Calculated properties

| Formula | Space group | Functional | Formation enthalpy [eV per atom] | measured |
|---|---|---|---|---|
| CdO6Se2Sr | P2_1/c | r2SCAN meta-GGA | -1.59 | - |
| C24H30N4O6P2 | P-1 | r2SCAN+rVV10 | -0.34 | - |
| CrMo2Se2Te4 | R3m | r2SCAN+rVV10 | -0.37 | - |
| Al3Au2Sr3 | Cmcm | r2SCAN meta-GGA | -0.54 | - |
| Cl3La3N2 | Cmcm | r2SCAN+rVV10 | -2.32 | - |
| Ag2Cu3F10 | P1 | r2SCAN+U | -1.58 | - |
| SnTi6Zn | P-6m2 | r2SCAN meta-GGA | -0.21 | - |
| MgMoPt6 | P4/mmm | r2SCAN meta-GGA | -0.48 | - |
| LaMnO3 | C2/c | r2SCAN+U | -3.01 | LaMnO3 (Pnma): formation enthalpy -1425 kJ/mol (298.15 K, experimental standard enthalpy) |
| Ag3Au2Zn3 | Pmmm | r2SCAN meta-GGA | -0.12 | - |
| IrLiNiO4 | Imma | r2SCAN+U | -1.32 | - |
| EuK2Nb2O7 | I4/mmm | r2SCAN meta-GGA | -2.89 | - |
| Ir2LaMg2 | I4/mmm | r2SCAN meta-GGA | -0.52 | - |
| CrMo8 | I4/mmm | r2SCAN meta-GGA | 0.06 | - |
| GeLiPaS4 | Imma | r2SCAN meta-GGA | -1.27 | - |
| Gd16In4Ir4O | F-43m | r2SCAN meta-GGA | -0.81 | - |
| Ac2N2Se | C2/c | r2SCAN meta-GGA | -1.62 | - |
| BiBr6InMg | P-31c | r2SCAN+rVV10 | -1.07 | - |
| BiGa2In6 | C2/m | r2SCAN meta-GGA | 0.07 | - |
| Na3HgF7 | Cm | r2SCAN meta-GGA | -2.08 | - |
| VPd4Pt3 | Pmmn | r2SCAN meta-GGA | -0.26 | - |
| Ba2Pt4InGa3 | P-4m2 | r2SCAN meta-GGA | -0.85 | - |
| GeLiPdY | F-43m | r2SCAN meta-GGA | -0.77 | - |
| Br6CaCsTi | C2 | r2SCAN+U+rVV10 | -1.85 | - |